Relaxed structures from a DFT study of InAs (F-43m) with Sc on 1.56% of the In sites (2.8×10²⁰ cm⁻³); periodic array of neutral dopants, at the undoped r2SCAN+rVV10 lattice

They can include metastable forms, forms that only their symmetry keeps from distorting, and reference structures, such as a clean host or a free molecule. Many lattices were held, and may come from another functional.

A doped cell (64 As, 63 In and 1 Sc atoms), relaxed in r2SCAN on the undoped crystal's lattice:
128
Lattice="0 12.1647 12.1647 12.1647 0 12.1647 12.1647 12.1647 0" pbc="T T T"
Sc 0 0 0
In 3.044 3.044 0.007
In 9.121 9.121 0.007
As 1.515 1.515 1.515
As 4.565 4.565 1.522
As 7.6 7.6 1.522
As 10.649 10.649 1.515
In 3.044 0.007 3.044
In 0.007 3.044 3.044
In 6.083 3.041 3.041
In 3.041 6.083 3.041
In 9.124 6.081 3.041
In 6.081 9.124 3.041
In 12.157 9.121 3.044
In 9.121 12.157 3.044
As 4.565 1.522 4.565
As 1.522 4.565 4.565
As 7.603 4.562 4.562
As 4.562 7.603 4.562
As 10.643 7.6 4.565
As 7.6 10.643 4.565
As 13.684 10.645 4.561
As 10.645 13.684 4.561
In 3.041 3.041 6.083
In 9.124 3.041 6.081
In 6.082 6.082 6.082
In 3.041 9.124 6.081
In 9.124 9.124 6.083
In 15.205 9.125 6.081
In 12.165 12.165 6.082
In 9.125 15.205 6.081
As 7.6 1.522 7.6
As 4.562 4.562 7.603
As 10.643 4.565 7.6
As 1.522 7.6 7.6
As 7.603 7.603 7.603
As 13.686 7.603 7.603
As 4.565 10.643 7.6
As 10.644 10.644 7.603
As 16.726 10.643 7.603
As 7.603 13.686 7.603
As 13.685 13.685 7.603
As 10.643 16.726 7.603
In 9.121 0.007 9.121
In 6.081 3.041 9.124
In 12.157 3.044 9.121
In 3.041 6.081 9.124
In 9.124 6.083 9.124
In 15.205 6.081 9.125
In 0.007 9.121 9.121
In 6.083 9.124 9.124
In 12.165 9.123 9.123
In 18.249 9.125 9.125
In 3.044 12.157 9.121
In 9.123 12.165 9.123
In 15.206 12.165 9.123
In 6.081 15.205 9.125
In 12.165 15.206 9.123
In 9.125 18.249 9.125
As 10.649 1.515 10.649
As 7.6 4.565 10.643
As 13.684 4.561 10.645
As 4.565 7.6 10.643
As 10.644 7.603 10.644
As 16.726 7.603 10.643
As 1.515 10.649 10.649
As 7.603 10.644 10.644
As 13.685 10.644 10.644
As 19.769 10.645 10.645
As 4.561 13.684 10.645
As 10.644 13.685 10.644
As 16.726 13.685 10.644
As 7.603 16.726 10.643
As 13.685 16.726 10.644
As 10.645 19.769 10.645
In 9.121 3.044 12.157
In 12.165 6.082 12.165
In 3.044 9.121 12.157
In 9.123 9.123 12.165
In 15.206 9.123 12.165
In 6.082 12.165 12.165
In 12.165 12.165 12.165
In 18.247 12.165 12.165
In 9.123 15.206 12.165
In 15.206 15.206 12.165
In 12.165 18.247 12.165
In 18.247 18.247 12.168
As 10.645 4.561 13.684
As 7.603 7.603 13.686
As 13.685 7.603 13.685
As 4.561 10.645 13.684
As 10.644 10.644 13.685
As 16.726 10.644 13.685
As 7.603 13.685 13.685
As 13.685 13.685 13.685
As 19.769 13.684 13.684
As 10.644 16.726 13.685
As 16.726 16.726 13.686
As 13.684 19.769 13.684
In 9.125 6.081 15.205
In 6.081 9.125 15.205
In 12.165 9.123 15.206
In 9.123 12.165 15.206
In 15.206 12.165 15.206
In 12.165 15.206 15.206
In 18.249 15.205 15.205
In 15.205 18.249 15.205
As 10.643 7.603 16.726
As 7.603 10.643 16.726
As 13.685 10.644 16.726
As 10.644 13.685 16.726
As 16.726 13.686 16.726
As 13.686 16.726 16.726
As 19.768 16.726 16.726
As 16.726 19.768 16.726
In 9.125 9.125 18.249
In 12.165 12.165 18.247
In 18.247 12.168 18.247
In 15.205 15.205 18.249
In 12.168 18.247 18.247
In 18.247 18.247 18.247
In 24.326 18.247 18.247
In 18.247 24.326 18.247
As 10.645 10.645 19.769
As 13.684 13.684 19.769
As 16.726 16.726 19.768
As 19.768 19.768 19.768
In 18.247 18.247 24.326
